Computed values

1. MnNBr (P-6m2), at 3 GPa: rVV10 (remark: not the ground state) lattice parameter a 3.489 Å, unit-cell parameter c 10.02 Å, calculated density 4.681 g cm⁻³, mean NN distance 2.114 Å, d_min(Mn–first shell) 2.117 Å, longest Mn bond length in the first coordination shell 2.653 Å
2. Cd₃PbSe₂Te₂ (Pm), -1.6% biaxial strain in the (010) plane: DFT-PBE lattice parameter a 7.704 Å, cell parameter along the b axis 4.674 Å, unit-cell parameter c 15.53 Å, calculated density 5.726 g cm⁻³, mean NN distance 2.759 Å, d_min(Te–first shell) 2.801 Å
3. WNbS₄ (Cm), -3% uniaxial strain along [010]: r²SCAN+D3(BJ) lattice parameter a 12.27 Å, cell parameter along the b axis 3.157 Å, unit-cell parameter c 5.692 Å, calculated density 6.185 g cm⁻³, mean NN distance 2.411 Å, d_min(S–first shell) 2.403 Å
4. GeSi₂N₄ (R3m), +2.4% uniaxial strain along [1-100]: DFT-PBE lattice parameter a 5.728 Å, unit-cell parameter c 13.84 Å, calculated density 4.754 g cm⁻³, mean NN distance 1.870 Å, d_min(N–first shell) 1.818 Å, longest N bond length in the first coordination shell 2.016 Å
5. Mo₂SSe₂Te (P3m1), at 4 GPa: PBE+D3(BJ) lattice parameter a 3.253 Å, unit-cell parameter c 12.38 Å, calculated density 7.457 g cm⁻³, mean NN distance 2.506 Å, d_min(Te–first shell) 2.683 Å, longest Te bond length in the first coordination shell 2.683 Å
6. GeSi₃ (P2/m), -1.6% biaxial strain in the (100) plane: DFT-r2SCAN lattice parameter a 6.751 Å, cell parameter along the b axis 3.827 Å, unit-cell parameter c 6.617 Å, calculated density 3.224 g cm⁻³, mean NN distance 2.345 Å, d_min(Si–first shell) 2.337 Å
7. MoTa₆ (C2/m), +2% uniaxial strain along [010]: DFT-PBEsol lattice parameter a 10.23 Å, cell parameter along the b axis 3.307 Å, unit-cell parameter c 7.266 Å, calculated density 16.13 g cm⁻³, mean NN distance 2.778 Å, d_min(Mo–first shell) 2.756 Å
8. Mo₃Nb₂ (C2/m): DFT-r2SCAN lattice parameter a 13.19 Å, cell parameter along the b axis 4.516 Å, unit-cell parameter c 2.789 Å, calculated density 9.562 g cm⁻³, mean NN distance 2.750 Å, conventional unit cell angle β 98.18 °
9. ZnSn₂CuO₄ (P4mm), at 0.5 GPa: r²SCAN+D3(BJ) lattice parameter a 3.806 Å, unit-cell parameter c 7.722 Å, calculated density 6.388 g cm⁻³, mean NN distance 2.033 Å, d_min(O–first shell) 1.933 Å, longest O bond length in the first coordination shell 2.187 Å
10. Ge2VSbTe5 (P3m1), -1.5% biaxial strain in the (0001) plane: rev-vdW-DF2 lattice parameter a 4.098 Å, unit-cell parameter c 16.89 Å, calculated density 6.462 g cm⁻³, mean NN distance 2.859 Å, d_min(V–first shell) 2.753 Å, longest V bond length in the first coordination shell 2.839 Å
11. Co₃Nd₂Sb₄ (Ibam): DFT-PBE lattice parameter a 10.61 Å, cell parameter along the b axis 12.13 Å, unit-cell parameter c 6.033 Å
12. BaTe₂ (I4/mcm): DFT-PBEsol lattice parameter a 7.066 Å, unit-cell parameter c 8.945 Å, calculated density 5.837 g cm⁻³, mean NN distance 3.046 Å, d_min(Te–first shell) 2.806 Å, longest Te bond length in the first coordination shell 2.806 Å; vs lab value: a = 7.181, c = 8.898 Å (single crystal, single-crystal X-ray diffraction)
13. WC-type NbN (P-6m2): DFT (LDA) lattice parameter a 2.919 Å, unit-cell parameter c 2.840 Å, calculated density 8.471 g cm⁻³, mean NN distance 2.204 Å, d_min(Nb–first shell) 2.204 Å, longest Nb bond length in the first coordination shell 2.204 Å; vs lab value: a = 2.95 Å (WC type, Nb-rich limit of homogeneity range); NbN (NaCl type, Fm-3m): density 8.4 g/cm³
14. AlW (Cmmm): DFT-r2SCAN lattice parameter a 3.263 Å, cell parameter along the b axis 4.361 Å, unit-cell parameter c 4.269 Å, calculated density 11.52 g cm⁻³, mean NN distance 2.687 Å
15. GaInTe₂ (P-6m2), -0.8% biaxial strain in the (0001) plane: PBE+D3(BJ) lattice parameter a 4.149 Å, unit-cell parameter c 17.19 Å, calculated density 5.700 g cm⁻³, mean NN distance 2.684 Å, d_min(Te–first shell) 2.700 Å, longest Te bond length in the first coordination shell 2.818 Å
16. SnTiBa₂O₆ (Fm-3m), at 8 GPa: DFT-PBEsol lattice parameter a 7.986 Å, calculated density 7.005 g cm⁻³, mean NN distance 2.134 Å
17. Ru₂Ta₃ (P4/mmm): DFT-PBEsol lattice parameter a 3.185 Å, unit-cell parameter c 15.68 Å, calculated density 15.56 g cm⁻³, mean NN distance 2.736 Å, d_min(Ru–first shell) 2.713 Å, longest Ru bond length in the first coordination shell 3.270 Å
18. ZrCdAu₆Se₆ (R3), +0.75% biaxial strain in the (0001) plane: DFT-PBEsol lattice parameter a 7.762 Å, unit-cell parameter c 19.63 Å, calculated density 9.044 g cm⁻³, mean NN distance 2.526 Å, d_min(Cd–first shell) 2.622 Å, longest Cd bond length in the first coordination shell 2.622 Å
19. Co₂CaB₂ (Fddd): DFT-PBE lattice parameter a 5.590 Å, cell parameter along the b axis 8.698 Å, unit-cell parameter c 10.00 Å
20. Sn₂S₂SeTe (P3m1): PBE+D3(BJ) lattice parameter a 3.793 Å, unit-cell parameter c 12.17 Å, calculated density 5.564 g cm⁻³, mean NN distance 2.705 Å, d_min(Te–first shell) 2.926 Å, longest Te bond length in the first coordination shell 2.926 Å
21. rhombohedral AlLaO₃ (R-3c): DFT-PBEsol lattice parameter a 5.353 Å, unit-cell parameter c 13.04 Å, calculated density 6.583 g cm⁻³, mean NN distance 2.016 Å, d_min(La–first shell) 2.482 Å, longest La bond length in the first coordination shell 2.871 Å; vs lab value: a = 5.365, c = 13.111 Å (neutron powder diffraction), density 6.532 g/cm³ (perovskite, from unit-cell volume)
22. Ni₂PdPt (P4mm): DFT-PBE lattice parameter a 2.716 Å, unit-cell parameter c 7.206 Å, calculated density 13.08 g cm⁻³, mean NN distance 2.541 Å
23. PbSb2Te4, sheet: DFT-PBEsol lattice parameter a 4.318 Å, mean NN distance 3.063 Å, thickness excluding van der Waals radii 11.13 Å
24. Si₂SeCTe₅ (P3m1): rev-vdW-DF2 lattice parameter a 3.943 Å, unit-cell parameter c 16.41 Å, calculated density 5.899 g cm⁻³, mean NN distance 2.727 Å, d_min(Te–first shell) 2.482 Å, longest Te bond length in the first coordination shell 3.010 Å
25. CoSmGe (Pnma): DFT-PBE lattice parameter a 7.187 Å, cell parameter along the b axis 4.351 Å, unit-cell parameter c 6.975 Å
26. Ni₂Fe₂Mn (P4/mmm), -1.5% uniaxial strain along [001]: DFT-PBE (remark: doubtful) lattice parameter a 2.516 Å, unit-cell parameter c 17.71 Å, calculated density 8.413 g cm⁻³, mean NN distance 2.509 Å, d_min(Ni–first shell) 2.507 Å, longest Ni bond length in the first coordination shell 2.516 Å
27. CrV₃O₈ (Cmmm): DFT-PBEsol lattice parameter a 6.369 Å, cell parameter along the b axis 6.394 Å, unit-cell parameter c 5.632 Å, calculated density 4.819 g cm⁻³, mean NN distance 1.887 Å, d_min(Cr–first shell) 1.913 Å
28. HfTi2NbN4 (P2/m), at 16 GPa: DFT-PBEsol lattice parameter a 5.210 Å, cell parameter along the b axis 3.005 Å, unit-cell parameter c 5.227 Å, calculated density 9.098 g cm⁻³, mean NN distance 2.108 Å, d_min(Ti–first shell) 2.087 Å
29. Ta6NbC7 (Immm), +1% biaxial strain in the (010) plane: DFT-r2SCAN lattice parameter a 3.185 Å, cell parameter along the b axis 4.456 Å, unit-cell parameter c 22.32 Å, calculated density 13.24 g cm⁻³, mean NN distance 2.228 Å, d_min(Ta–first shell) 2.228 Å
30. Mg₃B₂VO₈ (Pmc2₁): PBE+U lattice parameter a 3.121 Å, cell parameter along the b axis 9.447 Å, unit-cell parameter c 9.362 Å
31. Sn₂NaAs₂ (R-3m), at 3 GPa: DFT-PBEsol lattice parameter a 3.943 Å, unit-cell parameter c 26.48 Å, calculated density 5.732 g cm⁻³, mean NN distance 2.720 Å, d_min(Na–first shell) 2.963 Å, longest Na bond length in the first coordination shell 2.963 Å; vs lab value: Sn2NaAs2 (trigonal layered, SnAs bilayers, R-3m) at ambient pressure: a = 4.004, c = 27.594 Å (hexagonal setting, powder XRD)
32. WReSe4 (Cm): PBE+D3(BJ) lattice parameter a 13.01 Å, cell parameter along the b axis 3.234 Å, unit-cell parameter c 5.686 Å, calculated density 9.638 g cm⁻³, mean NN distance 2.514 Å, conventional unit cell angle β 98.86 °